DFT results

formula & symmetry & system & functional & remark & result & experimental value \\
\hline
SrPbHf2O6 & P4/mmm & - & DFT-PBE & - & theoretical smallest direct gap 3.479 eV & - \\
CdTiH3F3 & Pmmm & - & SevenNet-0 (machine-learned potential) & - & mean atomic volume 17.9 Å3/atom & - \\
zinc-blende gallium antimonide & - & +1% uniaxial strain along [111] & PBE0 & - & theoretical smallest direct gap 0.879 eV & unstrained GaSb (F-43m): band gap 0.67 eV (298 K) \\
cadmium dolomite (Mg0.5Cd0.5CO3) & - & +5.4% shear strain between [1-100] and [0001] & GLLB-SC & - & me* 0.88 m_e & - \\
VNbTaZrC4 & R3m, rhombohedral & - & DFT-PBEsol & - & N(EF) 0.423 states/eV per atom; shear modulus (VRH average) 204.6 GPa; Young's modulus (Voigt–Reuss–Hill average) 500.0 GPa; C11 560.7 GPa; C12 153.8 GPa; C13 185.8 GPa & - \\
corundum vanadium(III) oxide & - & - & DFT-PBEsol & - & mean atomic volume 9.4 Å3/atom & volume 9.91 Å³/atom (diffraction) \\
NiCdO4 & Amm2 & at 10 GPa & vdW-DF-C09 & - & theoretical VBM–CBM gap 0.00 eV & - \\
MoW6Ta & P2/m, monoclinic & +1% biaxial strain in the (001) plane & DFT-PBE & - & DOS within ~0.2 eV of EF 0.426 states/eV per atom; energy difference ΔE with respect to the unstrained lattice 4.684 meV atom⁻¹; avg. in-plane stress (+ = tension) 4.676 GPa & - \\
CdZnO2 & P3m1 & - & AM05 & without LO-TO splitting & top zone-centre optical mode 538 cm⁻¹ & - \\
Al2AgNi & R3m, rhombohedral & - & DFT-PBE & - & lattice parameter along the a axis 2.853 angstrom; cell length c 25.71 angstrom; mass per unit volume 6.061 g/cc; mean nearest-neighbour distance 2.597 angstrom & - \\
hexagonal gallium(III) phosphide & - & +3% biaxial strain in the (11-20) plane & PET-MAD-S 1.6 (machine-learned potential) & without LO-TO splitting & top zone-centre optical mode 342 cm⁻¹ & unstrained GaP (zinc blende, F-43m): highest zone-centre phonon 367.3 cm⁻¹ (300 K, Raman scattering) \\
ordered Mg0.25Zn0.75O & P3m1, trigonal & +1.6% biaxial strain in the (0001) plane & rigid-ion Morse (force field) & - & mean atomic volume 11.8 Å3/atom & - \\
Al3PAs2 & P3m1, trigonal & - & DFT-PBEsol & - & mean atomic volume 22.1 Å3/atom & - \\
TaNb3Se8 & P2/m & +0.75% uniaxial strain along [100] & DFT-r2SCAN & - & DOS within ~0.4 eV of EF 0.605 states/eV per atom; energy difference ΔE with respect to the unstrained lattice 0.287 meV atom⁻¹; longitudinal stress in uniaxial tension (+) or compression (−) 0.476 GPa & - \\
CoPdSe2 & R-3m, rhombohedral & - & PET-OMat-S (machine-learned potential) & - & lowest ω_opt(Γ) (< 0 if imaginary) 71.09 cm⁻¹ & - \\
In9Ni2Pt11 & C2/m, monoclinic & - & DFT-PBE & - & net magnetization 0.00 μB per atom & - \\
Al2GaCo2 & P3m1, trigonal & - & DFT-PBEsol & - & mass per unit volume 6.056 g/cc; mean nearest-neighbour distance 2.398 angstrom; lattice parameter along the a axis 3.982 angstrom; cell length c 4.822 angstrom; mean distance d_avg of the 11 nearest atoms from the Co site 2.509 angstrom & - \\
ordered Ge0.25Si0.75C & P3m1, trigonal & -0.75% biaxial strain in the (0001) plane & DFT-PBEsol & - & lowest ω_opt(Γ) (< 0 if imaginary) 148.3 cm⁻¹; one-third of the trace of the high-frequency dielectric tensor 7.358 & - \\
zinc silicate & I-42d, tetragonal & -3% biaxial strain in the (001) plane & HSE06@PBE & - & theoretical smallest direct gap 4.610 eV & unstrained Zn2SiO4 (willemite, R-3): band gap 5.4 eV \\
B2 ruthenium aluminide & Pm-3m, cubic & +1.2% uniaxial strain along [001] & DFT-PBE & without LO-TO splitting & top zone-centre optical mode 308 cm⁻¹ & - \\
KRu4O8 & I4/m & +1% uniaxial strain along [001], other dimensions held & DFT-PBEsol & - & theoretical VBM–CBM gap 0.00 eV & - \\
Mg4S2SeTe & P3m1 & - & DFT-PBE & - & C13 29.87 GPa; C33 78.73 GPa; C44 13.55 GPa; Poisson's ratio νH in the Hill approximation 0.340; longitudinal acoustic velocity (polycrystalline average) 4.841 km/s; polycrystalline transverse sound velocity 2.384 km/s & - \\
Mo3NbTaTi & Cmm2, orthorhombic & +2.25% shear strain between [001] and [010] & PET-OMat-S (machine-learned potential) & - & energy difference ΔE with respect to the unstrained lattice 1.745 meV atom⁻¹; shear component of the stress tensor 1.509 GPa & - \\
SiGe & Imm2 & +1% biaxial strain in the (001) plane & SevenNet-0 (machine-learned potential) & - & energy difference ΔE with respect to the unstrained lattice 1.697 meV atom⁻¹; avg. in-plane stress (+ = tension) 1.236 GPa & - \\